{"formula": "gamma-CuBr", "sg": "F-43m", "measured": "band gap 2.94 eV (cubic, 300 K, direct)", "xc": "HSE06", "calculated direct band gap [eV]": 2.16}
{"formula": "cotunnite-type strontium dihydride", "sg": "Pnma, #62", "xc": "r²SCAN0", "calculated direct band gap [eV]": 5.98}
{"formula": "RbTbSe2", "sg": "R-3m, #166", "case": "structure relaxed with r2SCAN+rVV10", "xc": "G0W0 from HSE06", "remark": "4f levels left out", "calculated direct band gap [eV]": 4.47}
{"formula": "ReCl3", "sg": "R-3m", "xc": "PBE0", "remark": "it relaxed far from the starting structure", "calculated direct band gap [eV]": 2.57}
{"formula": "rhombohedral LaAlO3", "sg": "R-3c", "measured": "band gap 5.6 eV (perovskite)", "xc": "vdW-DF2", "calculated direct band gap [eV]": 4.08}
{"formula": "BaFeSi4O10", "sg": "P4/ncc, #130", "xc": "RPBE", "calculated direct band gap [eV]": 1.29}
{"formula": "orthorhombic palladium disulfide", "xc": "PBE0", "calculated direct band gap [eV]": 3.10}
{"formula": "Sn2P2S6", "sg": "Pc", "case": "on the r2SCAN structure", "xc": "HISS", "calculated direct band gap [eV]": 3.18}
{"formula": "rock-salt samarium(II) telluride", "case": "4f states included as valence states, at the r2SCAN+U-optimized geometry", "measured": "band gap 0.65 eV", "xc": "PBE0", "calculated direct band gap [eV]": 1.76}
{"formula": "Hg3Se2Br2", "sg": "C2/m", "case": "on the r2SCAN+rVV10 structure", "measured": "band gap 2.22 eV (direct)", "xc": "G0W0 from HSE06", "calculated direct band gap [eV]": 3.07}
{"formula": "sulvanite Cu3NbS4", "sg": "P-43m", "xc": "r²SCANh", "calculated direct band gap [eV]": 2.97}
{"formula": "orthorhombic lanthanum gallium oxide", "sg": "Pnma, #62", "measured": "band gap 4.4 eV (orthorhombic perovskite)", "xc": "HSE06", "calculated direct band gap [eV]": 5.52}
{"formula": "K3Cu3Th2S7", "sg": "Cmcm, #63", "measured": "optical gap 2.49 eV (at an unstated temperature, by optical spectroscopy)", "xc": "r²SCANh", "calculated direct band gap [eV]": 2.28}
{"formula": "alpha-calcium silicon nitride", "case": "r²SCAN-relaxed geometry", "measured": "optical gap 4.16 eV (orthorhombic, approximate value, diffuse reflection spectrum)", "xc": "HISS", "calculated direct band gap [eV]": 5.47}
{"formula": "Rb2AgVS4", "sg": "Fddd, #70", "case": "structure relaxed with r2SCAN+rVV10", "xc": "DD-RSH-CAM with spin-orbit coupling", "calculated direct band gap [eV]": 3.67}
{"formula": "tetragonal AGS", "measured": "band gap 2.6 eV", "xc": "LDA", "calculated direct band gap [eV]": 0.92}
{"formula": "orthorhombic dibarium silicate", "sg": "Pnma, #62", "case": "r²SCAN-relaxed geometry", "xc": "B3LYP", "calculated direct band gap [eV]": 6.84}
{"formula": "cubic mercury difluoride", "xc": "HSEsol", "calculated direct band gap [eV]": 2.76}
{"formula": "BaCuTeF", "sg": "P4/nmm, #129", "case": "r²SCAN-relaxed geometry", "measured": "band gap 2.3 eV", "xc": "B3LYP", "calculated direct band gap [eV]": 2.35}
{"formula": "BaGa4Se7", "sg": "Pc", "case": "on the r2SCAN+rVV10 structure", "measured": "band gap 2.64 eV", "xc": "HISS", "calculated direct band gap [eV]": 3.00}
{"formula": "Bi7O5F11", "sg": "C2", "case": "on the r2SCAN structure", "measured": "band gap 4.05 eV (UV-vis diffuse reflectance)", "xc": "PBE0", "remark": "it relaxed far from the starting structure", "calculated direct band gap [eV]": 6.04}
{"formula": "zinc-blende indium monophosphide", "case": "structure relaxed with r2SCAN+rVV10", "measured": "band gap 1.35 eV (cubic (-43m))", "xc": "LC-ωPBE", "calculated direct band gap [eV]": 5.90}
{"formula": "BaV2O5(SeO3)", "sg": "Pnma, #62", "measured": "band gap 2.13 eV (powder, UV-vis diffuse reflectance)", "xc": "revTPSS", "calculated direct band gap [eV]": 1.99}
{"formula": "h-yttrium manganate", "sg": "P6_3cm, #185", "measured": "optical gap 1.28 eV (hexagonal, single crystal, 298 K, absorption edge)", "xc": "B3LYP", "calculated direct band gap [eV]": 2.88}